First-principles data

Compound & Symmetry & Case & Functional & Remark & Result & experiment \\
\hline
Al$_2$Ru(111) & No. 225 & d$_{slab}$ = 13.3 Å & DFT-LDA & - & mean nearest-neighbor separation 2.449 Å; slab thickness between the outermost nuclei 11.13 Å; shortest interatomic contact 2.420 Å & - \\
Li$_4$SO & No. 123 & - & DFT (PBE) & - & relative permittivity ε$_r$ (electronic contribution, averaged over directions) 3.596 & - \\
cristobalite-type AlPO4 & I-4 & (100) surface, 5.1 Å film & PBE0@PBE & - & electron affinity 1.92 eV & - \\
GaAlP2 & R3m & neutral Ga interstitial, 28-atom cell, from the pure elements & AM05 & doubtful: it includes the strain energy of another functional's geometry & formation enthalpy 3.33 eV & - \\
KI & Fm-3m & (001) surface, 7.0 Å film & HSE06@PBE & - & calculated bandgap energy 4.98 eV & bulk KI (Fm-3m): band gap = 6.1 eV \\
AlBN$_2$ & No. 160 & - & HSE06@PBE & - & calculated bandgap energy 4.46 eV & - \\
ordered Ta$_{1.5}$Nb$_{1.5}$PN$_2$ & No. 1 & - & PET-OMAD-S (machine-learned potential) & - & transverse acoustic velocity v$_T$ in polycrystalline form 3.533 km/s; Debye temperature from elastic constants 505.9 K & - \\
ordered In$_{0.75}$Ga$_{0.25}$Se & No. 156 & neutral O at an interstitial site (O$_\text{i}$), 32 atoms/cell & HSE06@PBE & - & calculated widest gap in the density of states around E$_F$ 1.154 eV; calculated highest occupied to lowest unoccupied eigenvalue gap 1.154 eV & - \\
TaNbV2O10 & Pm & - & DFT (PBEsol) & doubtful: it relaxed to a cell whose proportions differ from the given one's by over 8% & CBM effective mass 1.41 m₀ & - \\
ScAl$_2$InO$_6$ & No. 146 & - & DFT (PBE) & doubtful: it includes the strain energy of another functional's geometry & energy relative to the composition-weighted average of ScIn$_3$O$_6$ and ScAl$_3$O$_6$ in their R3 forms 16.39 meV per atom & - \\
ordered Al$_{0.25}$Ga$_{0.75}$N & No. 38 & - & DFT (PBEsol) & - & mass density 5.444 g/cc; mean nearest-neighbor separation 1.918 Å; a 3.160 Å; unit-cell parameter b 6.319 Å; lattice constant c 8.928 Å; Ga–neighbour distance averaged over the 4 closest atoms 1.945 Å & - \\
NaSbTe$_2$(11$\bar{2}$0) & No. 156 & d$_{slab}$ = 10.4 Å & r2SCAN meta-GGA & doubtful: it includes the strain energy of another functional's geometry & surface energy σ 0.06 J/m² & - \\
hcp Ru & P63/mmc & (0001) surface, 8.6 Å film & DFT (PBEsol) & - & N(E) within ~0.2 eV of E$_F$ 1.243 states/eV per atom & - \\
ordered Ge$_{0.25}$Si$_{0.75}$O$_2$ & No. 12 & - & SevenNet-l3i5 (machine-learned potential) & - & volume per atom 8.4 Å³ per atom & - \\
Al$_3$BN$_4$ & - & sheet & DFT (PBEsol) & doubtful & formation enthalpy -0.77 eV/atom & - \\
C (carbon) & No. 227 & (110) face, slab thickness 6.3 Å, H-passivated & DFT (PBEsol) & - & calculated bandgap energy 2.30 eV & bulk C (diamond, Fd-3m): band gap = 5.5 eV (298 K) \\